Computed values

BaSrSeSO8 [P3m1], +1% biaxial strain in the (10-10) plane / PET-OMAD-S (machine-learned potential) / cell volume per atom: 17.9 A^3/atom
Cs3HO4Te [#215] / GGA-PBEsol / cell volume per atom: 26.3 A^3/atom
NaCl-type GaTe, biaxially strained by +0.75% in the (001) plane / HSE / cell volume per atom: 25.1 A^3/atom [observed: unstrained GaTe (C2/m): volume 29.94 Å³/atom (diffraction)]
TaW4 [#166], biaxially strained by -1% in the (11-20) plane / OFR2 / cell volume per atom: 15.9 A^3/atom
INa2O6Sc [#148] / SOGGA / cell volume per atom: 11.7 A^3/atom
CoSn4 [Ccce] / HSE / cell volume per atom: 21.7 A^3/atom
Au2HgSe2SiTe2 [#42] / DFT-LDA / cell volume per atom: 26.8 A^3/atom
ZnAlPSe [R3m], +1.6% biaxial strain in the (0001) plane / PET-OMAD-S (machine-learned potential) / cell volume per atom: 21.8 A^3/atom
CaF6Ge [#166] / r²SCAN / cell volume per atom: 11.5 A^3/atom
ordered NbW0.5Mo0.5 [#225] / MS0 / cell volume per atom: 16.5 A^3/atom
Nb3In [Pm-3n], at 3 GPa / GGA-PBEsol / cell volume per atom: 17.9 A^3/atom [observed: Nb3In (Pm-3n) at ambient pressure: volume 18.64 Å³/atom (diffraction)]
SnV [#166] / PET-OMAD-S (machine-learned potential) / cell volume per atom: 17.5 A^3/atom
CdSe2Te3Zn4 [#160], -1% uniaxial deformation along [1-100] / GGA-PBEsol / cell volume per atom: 26.7 A^3/atom
Cu2FeGa4 [#139] / SG4 / cell volume per atom: 13.8 A^3/atom
ordered W0.5Mo0.5Se2 [#8] / HSE06+D3(BJ) / cell volume per atom: 18.9 A^3/atom
Ge2La6SSe3 [#5] / HSE / cell volume per atom: 28.7 A^3/atom